Computed values

According to optPBE-vdW, orthorhombic ordered YCoSi₀.₅Ge₀.₅ in Imma, #74 has a density of states within about 0.4 eV of the Fermi level of 0.933 states/eV per atom and an energy of mixing from YCoSi and YCoGe in the P4/nmm structure of 1.180 meV/atom.
At the PBEsol level, cubic ordered Mg₀.₂₅Hg₀.₇₅S in P4̄3m, #215 shows a bulk modulus of 59 GPa.
According to TM, rhombohedral V₄Mo in R3̄m, #166 (under 8 GPa pressure) has a density of states within about 0.2 eV of the Fermi level of 1.358 states/eV per atom.
According to PET-OMAD-S (machine-learned potential), tetragonal ordered Sc₀.₁₂₅Ga₀.₇₅Al₀.₁₂₅N in P4̄2m, #111 has an elastic constant C44 of 110.9 GPa, a Poisson's ratio (Hill average) of 0.294, a longitudinal speed of sound in a polycrystal of 7.293 km/s, a transverse speed of sound in a polycrystal of 3.940 km/s and an elastic Debye temperature of 578.3 K.
At the HSE06 level, tetragonal LaIn₂Al in P4/mmm, #123 shows a density of states within about 0.2 eV of the Fermi level of 0.479 states/eV per atom, a shear modulus (Hill average) of 36.25 GPa, a Young's modulus (Hill average) of 89.92 GPa, an elastic constant C11 of 105.9 GPa, an elastic constant C12 of 33.62 GPa and an elastic constant C13 of 34.34 GPa.
At the rev-vdW-DF2 level, monoclinic InGa₂S₂Se in Cm, #8 shows an electron effective mass of 0.27 m_e.
According to HSE06, tetragonal Ga₄NAs₂Sb in I4̄, #82 has a computed smallest direct gap of 0.404 eV.
At the PBEsol level, Ba3SrAsSbBr2 in Pm shows a shear modulus (Hill average) of 14.42 GPa, a Young's modulus (Hill average) of 36.39 GPa, a highest zone-centre vibration of the computed cell of 138.3 cm⁻¹, an energy of mixing from Sr4AsSbBr2 and Ba4AsSbBr2 in the P2/m structure of 6.709 meV/atom, a Poisson's ratio (Hill average) of 0.261 and a longitudinal speed of sound in a polycrystal of 3.074 km/s.
According to PBEsol, tetragonal RbLiWO₄ in I4̄, #82 has a formation energy of -2.26 eV/atom.
At the PBEsol level, SiSn in P-6m2 (+1.6% biaxial strain in the (0001) plane, other dimensions held) shows an energy relative to the unstrained cell of 6.128 meV/atom and a mean in-plane stress, positive in tension of 2.205 GPa.
At the WC level, trigonal AuPbBi in P3m1, #156 shows a computed band gap of 0.00 eV.
At the PBEsol level, monoclinic ordered Lu₂Te₁.₅S₁.₅ in Pm, #6 shows a bulk modulus of 38 GPa.
At the HISS level, orthorhombic La₂CuBiS₅ in Ima2, #46 shows a computed band gap of 2.71 eV.
At the LAK level, Sc2AlN3 in C2/c shows a computed smallest direct gap of 2.239 eV.
According to r²SCAN, rhombohedral Rb₂ScInBr₆ in R3̄, #148 has a volume of 36.8 Å³/atom.
According to MS-B86bl, tetragonal Cu₄ZrS₄ in I4̄2m, #121 (remark: doubtful: it includes the strain energy of another functional's geometry) has a formation energy of -0.50 eV/atom.
According to r²SCAN, Zn2HfO4 in Cmmm has a lattice constant a of 5.726 Å, a lattice constant b of 8.987 Å, a lattice constant c of 3.225 Å, a density of 7.468 g/cm³, a mean distance to the nearest neighbour of 1.967 Å and a mean distance from Zn to its 4 nearest neighbours of 1.981 Å.
According to r2SCAN+rVV10, orthorhombic YZn₂AlSi in Imm2, #44 has a formation energy of -0.45 eV/atom.
At the DD-RSH-CAM level, orthorhombic ordered Mg₀.₇₅Cd₀.₂₅O in Pmm2, #25 shows a computed band gap of 4.03 eV.
According to HSEsol, K2LiAlH6 in Fm-3m has a computed band gap of 3.34 eV.
According to LAK, BC8 Si ((111) plane strained biaxially by +1%) has a volume of 19.0 Å³/atom. Measurements on unstrained Si (Ia-3) find a volume of 18.26 Å³/atom (diffraction).
According to WC, rhombohedral ZnLaAg₂ in R3̄m, #166 has a lowest optical phonon at the zone centre (negative if imaginary) of 56.35 cm⁻¹.
At the optB86b-vdW level, tetragonal NiAgCu₂ in P4mm, #99 shows a density of states within about 0.2 eV of the Fermi level of 0.536 states/eV per atom and a mean Fermi velocity of 5.045 10⁵ m/s.
At the PBEsol+DMFT level, rhombohedral ordered Ta₀.₆Nb₀.₄ in R3̄m, #166 shows a largest lasting moment of a d shell in the paramagnet of 0.144 μB, a largest instantaneous moment of a d shell of 1.729 μB and a mass enhancement of the quasiparticles of 1.047.
At the HSE06 level, orthorhombic Rb₂AgF₃ in Immm, #71 shows a computed smallest direct gap of 4.104 eV.
According to HSE06, Ba3In2O6 in I4/mmm (+1% biaxial strain in the (110) plane) has a computed band gap of 2.07 eV. When unstrained Ba3In2O6 (tetragonal, I4/mmm) is measured, the band gap is 2.8 eV (powder).
According to PBEsol, ScPt2 in I4/mmm (remark: without LO-TO splitting) has a highest zone-center phonon of 219 cm-1.
According to r²SCAN, PdZrF6 in R-3 has a volume of 18.0 Å³/atom.
At the PBEsol+D3(BJ) level, orthorhombic GaInS₃ in Cmc2₁, #36 shows a volume of 21.1 Å³/atom.
According to r²SCAN, monoclinic ScBiSe₃ in P2₁/m, #11 has a hole mass (harmonic mean over directions) of 0.510 m_e.
According to PBEsol, monoclinic ordered Ti₅Al₀.₅Ga₀.₅ in C2/m, #12 has a computed band gap of 0.00 eV.
According to PBEsol, rhombohedral Bi₂PS in R3̄m, #166 has a density of states within about 0.2 eV of the Fermi level of 0.423 states/eV per atom and a mean Fermi velocity of 9.040 10⁵ m/s.